Experiment gives NdIr2 (Fd-3m) a formation enthalpy of -0.701 eV per atom (give or take 0.016, by direct synthesis calorimetry). At the HSE06+D3 level, NdIr2 in Fd-3m shows a formation energy of -0.8 eV per atom.
At the r2SCANh level, beta-germanium nitride shows a calculated least direct gap of 3.59 eV.
At the MS2 level, SeCl4 in C2/c shows a lattice constant a of 17.291 Å, a lattice constant b of 10.120 Å, a lattice constant c of 15.684 Å and a cell angle β of 116.49 degrees.
According to HSE06+D3, K2Mo2O7 (potassium dimolybdate) in P-1 has a formation energy of -2.1 eV per atom.
According to r2SCAN, tetragonal Heusler Rh2FeSn has a volume of 15 Å³ per atom.
In experiments on ZnSnAs2 (I-42d), the volume is 25.04 Å³/atom (diffraction). At the PBE level, chalcopyrite ZnSnAs2 in I-42d shows a volume of 26 Å³ per atom.
According to revTPSS, BaFeSi4O10 in P4/ncc has a net magnetic moment of 0.2 μB per atom.
According to HSE06, half-Heusler titanium nickel tin in F-43m has a formation energy of -0.6 eV per atom.
At the optB86b-vdW level, TiOCl (titanium(III) oxychloride) in Pmmn shows a spin moment of Ti of 0.00 μB.
In experiments on K2EuGeSe5 (P21/c), the band gap is 1.84 eV (monoclinic). According to HSEsol, K2EuGeSe5 in P21/c has a calculated band gap of 1.7 eV.
In the lab, CuAl2 (I4/mcm) shows a bulk modulus of 117 GPa (powder, equation of state fit). At the vdW-DF2 level, theta-copper dialuminide in I4/mcm shows a bulk modulus of 75 GPa.
According to PBEsol, Cs2W3O9(TeO3) in P63 has an elastic constant C33 of 47.2 GPa, an elastic constant C44 of 15.7 GPa and an elastic constant C66 of 49.1 GPa.
As measured, CdSe (P63mc) has a formation enthalpy of -145.62 kJ/mol. At the HSE06 level, wurtzite CdSe in P63mc shows a formation energy of -0.8 eV per atom.
At the vdW-DF-cx level, hexagonal niobium disilicide shows a net magnetic moment of 0.0 μB per atom.
At the r2SCAN+rVV10 level, copper aluminate spinel shows a calculated least direct gap of 0.48 eV.
At the B3LYP level, CuAl2-type Zr2Ni shows a spin moment of Ni of 0.00 μB.